DFT results

Formula  Space group  Case  Theory  Remark  Maximum zone-center phonon frequency (no LO-TO splitting) [cm⁻¹]  measured
InN4ScY2  P4/mmm, tetragonal  -1% (001) biaxial strain  BEEF-vdW  without LO-TO splitting  469  -
C2Cr2Nb  R-3m, rhombohedral  -  SevenNet-l3i5 (machine-learned potential)  without LO-TO splitting  687  -
NiWO4  P2/c  +3% biaxial strain in the (100) plane  PBEsol  not the ground state; without LO-TO splitting  817  unstrained NiWO4 (P2/c): highest zone-centre phonon 887 cm⁻¹ (powder, Raman scattering)
GeTiV  Ima2, orthorhombic  -  PBEsol  without LO-TO splitting  365  -
Pt2Ti3W  P4/mmm, tetragonal  -  MACE-MPA-0 (machine-learned potential)  without LO-TO splitting  264  -
MoS4Te4W3  P3m1, trigonal  -2% (0001) biaxial strain  PET-OMAD-S+D3(BJ) (machine-learned potential)  without LO-TO splitting  426  -
AlGaSe2  Cm, monoclinic  -  LDA  without LO-TO splitting  413  -
NaBi2TaO6  R3  -3% biaxial strain in the (10-10) plane  PBEsol  without LO-TO splitting  720  -